Calculated properties

compound; symmetry; case; theory; result
thallium gallium ditelluride; I4/mcm; (321) surface plane; r2SCAN+rVV10; specific surface energy 0.37 J/m^2
intermetallic Mg2HfIn3; Cmmm; (010) surface plane; r2SCAN; specific surface energy 0.77 J/m^2
intermetallic VNi15Al4; R-3m; -; r2SCAN; magnetic moment 0.13 μB per atom
intermetallic Cu3Au4Ga; Pmma; -; r2SCAN; E_f -0.07 eV per atom
AsN9; P21/c; -; r2SCAN+rVV10; "shear modulus G 9 GPa; modulus of elasticity in tension 23 GPa"
intermetallic Pu2Cu7; Cmcm; -; r2SCAN; "maximum local magnetic moment 4.93 Bohr magnetons; Js 0.98 T; magnitude of the spin polarization at the Fermi level 55 %; energy advantage of parallel spin alignment over the best alternative arrangement 6 meV per magnetic atom"
LaRhGe (lanthanum rhodium germanide); Pnma; -; r2SCAN; magnetic moment 0.00 μB per atom
V2Sb (vanadium antimonide); Pmmn; no spin; r2SCAN; average volume per atom 16.4 Å3/atom
wurtzite-stannite Cu2MgS4Si; -; Cl interstitial (Cl_i); r2SCAN, against HSE06's band edges; "donor ionization energy ΔED from the conduction band edge 2.48 eV; acceptor level position above Ev 1.16 eV; deepest defect energy level (above the VBM or below the CBM, whichever is closer) 1.16 eV"
Mg4Mo2O9 (magnesium molybdenum oxide); C2/c; -; r2SCAN; magnetic moment 0.13 μB per atom
Pb3TiO5 (lead titanium oxide); P21/m; -; r2SCAN; ion-clamped dielectric constant (r²SCAN) 5.82
Ag2W2O7; P-1; -; r2SCAN+rVV10; "self-trapped hole (STH) level above Ev 0.47 eV; STH binding energy 0.18 eV; O-site self-trapped hole (STH) level above the valence band edge 0.00 eV"
YIrO4 (yttrium iridium oxide); P21/c; -; r2SCAN; "shear modulus G 60 GPa; modulus of elasticity in tension 155 GPa"
intermetallic SrCu2Al3; P6/mmm; (10-10) surface plane; r2SCAN; r2SCAN-calculated energy of nondissociative adsorption of N2 -0.27 eV
BaSnSb2 (barium tin antimonide); P4/nmm; -; r2SCAN; magnetic moment 0.00 μB per atom
Ca3SnF2 (calcium tin fluoride); Cmcm; -; HSE06; E_f -2.37 eV per atom
intermetallic Fe7Al; P4/mmm; -; r2SCAN; "maximum local magnetic moment 2.95 Bohr magnetons; Js 2.21 T; magnitude of the spin polarization at the Fermi level 52 %; energy advantage of parallel spin alignment over the best alternative arrangement 46.5 meV per magnetic atom"
Al2AsP; P-4m2; pH: 7; a Pourbaix diagram (r2SCAN, with tabulated energies of ions and oxides); "ΔG_pbx (pH 7, 1.23 V) 6.96 eV per atom; fraction of atoms, not counting oxygen and hydrogen, that pass into solution or the gas phase at pH 7 and a potential of 1.23 V 25 %; V(O-containing solid products)/V(parent) at pH 7, E = 1.23 V 1.4"
Hf2TiSe4 (hafnium titanium selenide); C2/m; -; r2SCAN+rVV10; E_f -1.41 eV per atom
Ca3Co4Ge4 (calcium cobalt germanide); I-43m; -; r2SCAN; "shear modulus G 48 GPa; modulus of elasticity in tension 119 GPa"
BO3Sb; C2/c; -; r2SCAN+rVV10; average volume per atom 13.6 Å3/atom
Mg2ZnP2 (magnesium zinc phosphide); P3m1; H interstitial (H_i); r2SCAN, against HSE06's band edges; "donor ionization energy ΔED from the conduction band edge 0.50 eV; deepest defect energy level (above the VBM or below the CBM, whichever is closer) 0.50 eV; acceptor level position above Ev 1.15 eV; E_f(H_i⁺, EF = E_VBM) 0.66 eV"
Li15TlTa16O48 (lithium thallium tantalum oxide); P-1; -; r2SCANh; E_f -2.80 eV per atom
Co3Ge4 (cobalt germanide); C2/m; (001) surface plane; r2SCAN; specific surface energy 1.32 J/m^2